Calculated properties

SevenNet-l3i5 (machine-learned potential) run on Li₄O₆VY in C2, #5 (remark: without LO-TO splitting) finished: highest phonon wavenumber at q = 0 (without LO–TO splitting) = 690 cm⁻¹
PBE run on CsCl-type CoSi in Pm3̄m, #221, at 1.5 GPa (remark: without LO-TO splitting) finished: highest phonon wavenumber at q = 0 (without LO–TO splitting) = 269 cm⁻¹ [experiment: CoSi (P213) at ambient pressure: highest zone-centre phonon = 420 cm⁻¹ (single crystal, infrared reflectivity)]
PBE run on F₂Sr in Pnma, #62, +2.4% shear deformation between [001] and [010] (remark: without LO-TO splitting) finished: highest phonon wavenumber at q = 0 (without LO–TO splitting) = 354 cm⁻¹ [experiment: unstrained F2Sr (fluorite, Fm-3m): highest zone-centre phonon = 383 cm⁻¹ (300 K)]
LDA run on AlGaN₂ in R3m, #160 (remark: without LO-TO splitting) finished: highest phonon wavenumber at q = 0 (without LO–TO splitting) = 724 cm⁻¹
MACE-MPA-0 (machine-learned potential) run on Au₂CdIrZn₄ in R3̄m, #166 (remark: without LO-TO splitting) finished: highest phonon wavenumber at q = 0 (without LO–TO splitting) = 163 cm⁻¹
MACE-MPA-0 (machine-learned potential) run on Sr2NbTiO6 in P4/mmm (remark: without LO-TO splitting) finished: highest phonon wavenumber at q = 0 (without LO–TO splitting) = 643 cm⁻¹
PET-MAD-S 1.6 (machine-learned potential) run on NbO₈VW in Cm, #8 (remark: without LO-TO splitting) finished: highest phonon wavenumber at q = 0 (without LO–TO splitting) = 964 cm⁻¹
PBEsol run on Cs2RbInF6 in Fm-3m (remark: without LO-TO splitting) finished: highest phonon wavenumber at q = 0 (without LO–TO splitting) = 492 cm⁻¹
PBE run on NiV₂ in Fm3̄m, #225 (remark: without LO-TO splitting) finished: highest phonon wavenumber at q = 0 (without LO–TO splitting) = 229 cm⁻¹
PET-OMat-S (machine-learned potential) run on PbS₅Sn₄ in I4/mmm, #139 (remark: without LO-TO splitting) finished: highest phonon wavenumber at q = 0 (without LO–TO splitting) = 216 cm⁻¹
PBEsol run on MoTe2, sheet, +2.4% uniaxial strain along a shortest lattice vector (remark: without LO-TO splitting) finished: highest phonon wavenumber at q = 0 (without LO–TO splitting) = 295 cm⁻¹
PBEsol run on Cd₃SnTe₄ in R3m, #160, lattice parameters set to SnGe₃Te₄ values (remark: without LO-TO splitting) finished: highest phonon wavenumber at q = 0 (without LO–TO splitting) = 126 cm⁻¹
PET-OMAD-S+D3(BJ) (machine-learned potential) run on AsIn₃P₂ in Imm2, #44 (remark: without LO-TO splitting) finished: highest phonon wavenumber at q = 0 (without LO–TO splitting) = 339 cm⁻¹
PET-MAD-S 1.6 (machine-learned potential) run on 2H-Ge, uniaxial [112̄0] strain of -1% (remark: without LO-TO splitting) finished: highest phonon wavenumber at q = 0 (without LO–TO splitting) = 292 cm⁻¹ [experiment: unstrained Ge (4-layer polytype, P63/mmc): highest zone-centre phonon = 299 cm⁻¹ (powder, Raman)]
PBE run on Sn2STe in P4/mmm (remark: without LO-TO splitting) finished: highest phonon wavenumber at q = 0 (without LO–TO splitting) = 96 cm⁻¹
PBE+D3(BJ) run on CdO₂Zn in Pmc2₁, #26, +2.25% isotropic strain within the (010) plane (remark: without LO-TO splitting) finished: highest phonon wavenumber at q = 0 (without LO–TO splitting) = 526 cm⁻¹
SevenNet-l3i5+D3(BJ) (machine-learned potential) run on GeHfO₈Si₂ in Imm2, #44 (remark: without LO-TO splitting) finished: highest phonon wavenumber at q = 0 (without LO–TO splitting) = 908 cm⁻¹
PBEsol run on AuNiSn₈ in C222, #21 (remark: without LO-TO splitting) finished: highest phonon wavenumber at q = 0 (without LO–TO splitting) = 174 cm⁻¹
PBE+D3(BJ) run on CuPt-ordered GaInSb₂ (remark: without LO-TO splitting) finished: highest phonon wavenumber at q = 0 (without LO–TO splitting) = 214 cm⁻¹
vdW-DF2 run on PbSSeZn in P3m1, #156, lattice parameters set to CdZnSSe values (remark: without LO-TO splitting) finished: highest phonon wavenumber at q = 0 (without LO–TO splitting) = 346 cm⁻¹
PET-MAD-S 1.6 (machine-learned potential) run on B₂InP₃ in P3m1, #156 (remark: without LO-TO splitting) finished: highest phonon wavenumber at q = 0 (without LO–TO splitting) = 808 cm⁻¹
PBE run on CdN₂Si in R3m, #160, at 4 GPa (remark: without LO-TO splitting) finished: highest phonon wavenumber at q = 0 (without LO–TO splitting) = 1069 cm⁻¹
SevenNet-0 (machine-learned potential) run on TiYO3 in P3m1 (remark: doubtful: it relaxed to a cell whose proportions differ from the given one's by over 8%; without LO-TO splitting) finished: highest phonon wavenumber at q = 0 (without LO–TO splitting) = 640 cm⁻¹ [experiment: TiYO3 (Pnma): highest zone-centre phonon = 650 cm⁻¹ (single crystal, 80 K, polarized Raman scattering)]
r2SCAN run on CdH₂O₂, sheet, strained -1% along both in-plane axes (remark: without LO-TO splitting) finished: highest phonon wavenumber at q = 0 (without LO–TO splitting) = 3865 cm⁻¹
PBE run on GeO₆Si₂ in C2, #5, uniaxial [100] strain of +1% (remark: without LO-TO splitting) finished: highest phonon wavenumber at q = 0 (without LO–TO splitting) = 1084 cm⁻¹
PBE run on 2H-CuGaO₂ in P6₃/mmc, #194, -0.5% isotropic strain within the (0001) plane (remark: without LO-TO splitting) finished: highest phonon wavenumber at q = 0 (without LO–TO splitting) = 719 cm⁻¹ [experiment: unstrained CuGaO2 (rhombohedral delafossite, R-3m): highest zone-centre phonon = 729 cm⁻¹ (Raman spectroscopy)]
LDA run on zinc-blende OZn, -1.5% isotropic strain within the (111) plane (remark: without LO-TO splitting) finished: highest phonon wavenumber at q = 0 (without LO–TO splitting) = 422 cm⁻¹ [experiment: unstrained OZn (P63mc): highest zone-centre phonon = 551.7 cm⁻¹ (single crystal, 10 K, inelastic neutron scattering)]
GFN1-xTB (tight binding) run on Si₅Sn in P3m1, #156, +2.4% shear deformation between [0001] and [112̄0] (remark: without LO-TO splitting) finished: highest phonon wavenumber at q = 0 (without LO–TO splitting) = 467 cm⁻¹
AM05 run on cubic O₃SrTi, uniaxial [001] strain of -0.5% (remark: without LO-TO splitting) finished: highest phonon wavenumber at q = 0 (without LO–TO splitting) = 539 cm⁻¹ [experiment: unstrained O3SrTi (cubic perovskite, Pm-3m): highest zone-centre phonon = 546.1 cm⁻¹ (single crystal, 300 K, FTIR reflectivity)]
PBE run on AlNbO₄ in Cmmm, #65, +2% isotropic strain within the (001) plane (remark: without LO-TO splitting) finished: highest phonon wavenumber at q = 0 (without LO–TO splitting) = 757 cm⁻¹
PBEsol run on AlN, sheet (remark: without LO-TO splitting) finished: highest phonon wavenumber at q = 0 (without LO–TO splitting) = 871 cm⁻¹
GFN1-xTB (tight binding) run on fluorite-type CoSi₂ in Fm3̄m, #225 (remark: without LO-TO splitting) finished: highest phonon wavenumber at q = 0 (without LO–TO splitting) = 337 cm⁻¹